{"formula": "InSbTe3", "sg": "No. 160", "xc": "r2SCANh", "ΔE_f [eV/atom]": -0.27}
{"formula": "SrRu2As2", "sg": "No. 139", "xc": "rev-vdW-DF2", "ΔE_f [eV/atom]": -0.65}
{"formula": "Sc4GeTe3", "sg": "No. 13", "xc": "r²SCAN", "ΔE_f [eV/atom]": -1.27}
{"formula": "MnPd7Ge2", "sg": "I4/mmm", "xc": "r²SCAN", "ΔE_f [eV/atom]": -0.46}
{"formula": "La2Mo3O12", "sg": "No. 15", "xc": "r²SCAN", "ΔE_f [eV/atom]": -2.74, "experiment": "formation enthalpy -4324 kJ/mol, or -2.636 eV/atom (monoclinic)"}
{"formula": "TiCr3Mn2B4", "sg": "No. 38", "xc": "r²SCAN", "ΔE_f [eV/atom]": -0.42}
{"formula": "Tb2H4Se", "sg": "No. 166", "xc": "r²SCAN", "ΔE_f [eV/atom]": -1.14}
{"formula": "BaTi2Nb2O6", "sg": "No. 139", "xc": "HSE", "ΔE_f [eV/atom]": -2.74}
{"formula": "KCuO", "sg": "No. 139", "xc": "r²SCAN", "ΔE_f [eV/atom]": -1.10}
{"formula": "Y2Si3O3N4", "sg": "P-421m", "xc": "r²SCAN", "ΔE_f [eV/atom]": -2.34}
{"formula": "B2 CaCd", "sg": "No. 221", "xc": "r2SCAN+rVV10", "ΔE_f [eV/atom]": -0.37}
{"formula": "Co2MnSn", "sg": "Fm-3m", "xc": "r2SCAN+rVV10", "ΔE_f [eV/atom]": -0.16, "experiment": "formation enthalpy -62.5 kJ/mol, or -0.162 eV per atom (give or take 0.029, at 298 K, by direct synthesis calorimetry)"}